Benchmark for BaCu3InS4 (Ama2)

Band gap. Calculations give 0.87 eV with AM05, 2.03 eV with HSE06 hybrid DFT, 0.82 eV with DFT (PBEsol), 0.82 eV with vdW-DF2, 1.91 eV with r2SCANh, 1.15 eV with r2SCAN meta-GGA and 1.14 eV with rSCAN. In the lab it is 2.02 eV (UV-vis diffuse reflectance).